Calculated properties

Calculations on Li5HfP3 (C2/c) (-0.8% biaxial strain in the (001) plane) with PBE0@PBE yield a calculated smallest direct gap of 2.592 eV.

With PBE+D3(BJ), we obtain for Rb3GaP2 (C2/c) (on the lattice of K3GaP2) a calculated smallest direct gap of 1.304 eV.

Calculations on In2Ge2O7 (Fd-3m) (-0.5% biaxial strain in the (110) plane) with PBEsol0 yield a calculated smallest direct gap of 3.797 eV. As measured, unstrained In2Ge2O7 (C2/m) has a band gap of 4.43 eV.

Calculations on InGaAl2O6 (R3) with DFT-PBEsol yield a calculated smallest direct gap of 3.057 eV.

Calculations on ordered Cd0.25Mg0.75O (P3m1) with DFT-PBEsol yield a calculated smallest direct gap of 1.172 eV.

Calculations on corundum-type In2O3 with mBJ yield a calculated smallest direct gap of 2.912 eV. When In2O3 (Ia-3) is measured, the optical gap is 3.75 eV (direct, undoped).

With hybrid DFT (HSE06), we obtain for GeSb2S2Te2 (R3m) (remark: doubtful: the gap is so narrow that the bands may be crossed or inverted) a calculated smallest direct gap of 0.068 eV.

Calculations on AlB7N8 (Cmm2) (-0.5% uniaxial strain along [100]) with HSE06@PBE yield a calculated smallest direct gap of 5.449 eV.

With GW (G0W0@LDA), we obtain for ordered Ga0.5In0.5P (P3m1) a calculated smallest direct gap of 1.269 eV. As measured, Ga0.5In0.5P (alloy, F-43m) has a band gap of 1.98 eV.

Calculations on Cd2ZnCl6 (P-3m1) (+4.5% uniaxial strain along [11-20]) with PBE0@PBE yield a calculated smallest direct gap of 5.671 eV.

Calculations on MgGeN2 (R-3m) with GW (G0W0@PBE) yield a calculated smallest direct gap of 4.142 eV. In the lab, MgGeN2 (Pna21) shows a band gap of 4.28 eV (film, optical transmittance).

Calculations on ordered Ga0.25Al0.75P0.5Sb0.5 (P-4m2) (+3% biaxial strain in the (001) plane, other dimensions held) with PBE0 yield a calculated smallest direct gap of 2.015 eV.

With PBE0@PBE, we obtain for Li2NbSbO6 (R3) a calculated smallest direct gap of 5.489 eV.

Calculations on In2AlAs3 (P3m1) with PBE0@PBE yield a calculated smallest direct gap of 1.503 eV.

With vdW-DF-C09, we obtain for Sr2TiSnO6 (P4/mmm) (at 2 GPa) a calculated smallest direct gap of 2.378 eV.

Calculations on SnGe2Se3 (Cm) with optB86b-vdW yield a calculated smallest direct gap of 0.360 eV.

Calculations on cubic BaTiO3 (Pm-3m) (-2.4% uniaxial strain along [110]) with GW (G0W0@PBE) yield a calculated smallest direct gap of 3.026 eV. Experiment gives unstrained BaTiO3 (Pm-3m) a band gap of 3.41 eV (thermal gap from high-temperature equilibrium conductivity (above 600 C), conductivity minimum vs PO2).

With GW (G0W0@PBE), we obtain for Al3As2Sb (P3m1) (-1.5% uniaxial strain along [0001]) a calculated smallest direct gap of 1.377 eV.

With optB88-vdW, we obtain for K4Li2AsP (Amm2) (+3% biaxial strain in the (001) plane) a calculated smallest direct gap of 0.913 eV.

Calculations on HgZn2SeTe2 (Imm2) with HSE06@PBE yield a calculated smallest direct gap of 1.069 eV.

Calculations on a freestanding sheet of GeBiInTe4 with DFT-PBE (remark: doubtful: the gap is so narrow that the bands may be crossed or inverted) yield a calculated smallest direct gap of 0.756 eV.

Calculations on ordered Ga0.25Al0.75Sb (P-4m2) (at 8 GPa) with HSE06@PBE yield a calculated smallest direct gap of 1.467 eV.

Calculations on Sc2InN3 (P-3m1) with LAK yield a calculated smallest direct gap of 1.731 eV.

Calculations on MoO3 (Cmcm) with GW (G0W0@PBE) yield a calculated smallest direct gap of 1.470 eV. In experiments on MoO3 (orthorhombic alpha-MoO3, Pnma), the smallest direct gap is 3.2 eV (nanostructure, diffuse reflectance spectroscopy).

Calculations on ZrSiO4 (P-4m2) with DFT-PBEsol yield a calculated smallest direct gap of 2.217 eV.

Calculations on PbSiCl6 (P312) (+2.25% shear strain between [11-20] and [0001]) with DFT (r2SCAN) yield a calculated smallest direct gap of 4.057 eV.

With vdW-DF-cx, we obtain for GeSiO4 (P21/c) a calculated smallest direct gap of 2.429 eV.

With DFT-PBEsol, we obtain for SrHfS3 (P3m1) a calculated smallest direct gap of 1.598 eV.

With DFT (r2SCAN), we obtain for SnO2 (Fd-3m) a calculated smallest direct gap of 2.539 eV. In the lab, SnO2 (rutile, P42/mnm) shows a band gap of 3.5 eV.

Calculations on Al2TaNbO8 (Pnc2) with DFT-PBEsol yield a calculated smallest direct gap of 3.028 eV.

With HSE06@PBE, we obtain for In2GaP3 (Imm2) (+1.12% shear strain between [010] and [100]) a calculated smallest direct gap of 1.629 eV.

Calculations on B4 MgO (+1.8% shear strain between [1-100] and [0001]) with HSEsol yield a calculated smallest direct gap of 4.890 eV. Experimentally, unstrained MgO (magnesia, Fm-3m) has a band gap of 7.8 eV.